rev-vdW-DF2 gives ZrW3S5Te3 (No. 156) a calculated VBM–CBM gap of 0.0 eV.

HSE06 predicts that Pt5CuP (P4/mmm) (-0.75% biaxial strain in the (001) plane) has a calculated VBM–CBM gap of 0.0 eV.

DD-r²SCANH gives C2H6Zn (No. 14) (under an applied pressure of 4 GPa) a calculated VBM–CBM gap of 6.5 eV.

HSE06 predicts that Pb3SeTe2 (P-3m1) has a calculated VBM–CBM gap of 1.1 eV.

HSE06 gives CuAlO2 (No. 5) a calculated VBM–CBM gap of 1.8 eV.

LDA predicts that In4PSb3 (No. 160) (-2.25% [0001] uniaxial strain, lateral dimensions fixed) has a calculated VBM–CBM gap of 0.0 eV.

HSE12s gives Rh3IrAl4 (P4/mmm) (at 2.5 GPa) a calculated VBM–CBM gap of 0.0 eV.

HSEsol gives TaPd9Ga2 (I4/mmm) (I4/mmm order with 67% unlike pairs) a calculated VBM–CBM gap of 0.0 eV.

r2SCAN predicts that Ir4AuSn5 (No. 123) has a calculated VBM–CBM gap of 0.0 eV.

HSEsol gives Sc6SnGeSe4 (C2/m) a calculated VBM–CBM gap of 0.0 eV.

r²SCANh gives HfZr3S6Se2 (No. 166) (lattice parameters set to TiZr3S6Se2 values) a calculated VBM–CBM gap of 0.8 eV.

LDA gives Ir2Co7Ni (No. 156) a calculated VBM–CBM gap of 0.0 eV.

LDA predicts that K2ZnCl4 (No. 12) has a calculated VBM–CBM gap of 3.7 eV.

vdW-DF2 gives Sc2RuNi (No. 225) a calculated VBM–CBM gap of 0.0 eV.

optB88-vdW predicts that Pb5SO8 (No. 14) ((001)-plane biaxial strain: -2%) has a calculated VBM–CBM gap of 2.4 eV.

GW (G₀W₀@r²SCAN) gives monoclinic AgCNS (under +6.75% shear between [100] and [010]) a calculated VBM–CBM gap of 3.8 eV. In the lab, AgCNS (C2/c) shows a band gap of 3.4 eV (powder, nanostructure, diffuse reflectance).

r²SCAN+rVV10 predicts that Ta3Nb2Fe (No. 65) (without spin polarization) has a calculated VBM–CBM gap of 0.0 eV.

r2SCAN gives Ca2LaNaSe4 (Cmmm) (on the lattice of Ca2LaAgSe4) a calculated VBM–CBM gap of 2.3 eV.

LDA predicts that TiTa4Cr5 (No. 123) has a calculated VBM–CBM gap of 0.0 eV.

r²SCAN+SOC gives NbAl6 (No. 12) (uniaxial [001] strain of -0.8%) a calculated VBM–CBM gap of 0.0 eV.

B3LYP predicts that CuZnAlSe3 (No. 8) has a calculated VBM–CBM gap of 2.1 eV.

LDA predicts that TiZr2Se3Te3 (No. 156) (lattice parameters set to HfZr2Se3Te3 values) has a calculated VBM–CBM gap of 0.0 eV.

LDA predicts that L10 NiPd has a calculated VBM–CBM gap of 0.0 eV.

r2SCAN gives Mg4Pt2Ag (R-3m) (-2.4% biaxial strain in the (0001) plane, other dimensions held) a calculated VBM–CBM gap of 0.0 eV.

HSE06 gives Ta5Mn4Ir (No. 123) (uniaxial [110] strain of -1.2%) a calculated VBM–CBM gap of 0.0 eV.

LDA gives TiRhCoCu (No. 216) a calculated VBM–CBM gap of 0.0 eV.

RS-DDH gives M'-LuTaO4 (P2/c) (+1.5% biaxial strain in the (010) plane) a calculated VBM–CBM gap of 6.0 eV.

PBEsol predicts that MnPt4CoNi3 (No. 44) (under biaxial strain of +3% in the (001) plane, other dimensions fixed) has a calculated VBM–CBM gap of 0.0 eV.

rSCAN gives PbHgSeTe (No. 99) a calculated VBM–CBM gap of 0.0 eV.

PBEsol gives Zn2PN3 (No. 36) (+2.4% [100] uniaxial strain, lateral dimensions fixed) a calculated VBM–CBM gap of 2.5 eV. Measurements on unstrained Zn2PN3 (Cmc21) find a band gap of 3.8 eV (powder, 295 K, diffuse reflectance).

r²SCAN+D3(BJ) gives C18H10Cl2O2S2 (No. 2) a calculated VBM–CBM gap of 1.4 eV. Experimentally, it has an optical gap of 2.08 eV (295 K, optical spectroscopy).

HSE06 gives CaAg6Si2 (No. 123) a calculated VBM–CBM gap of 0.0 eV.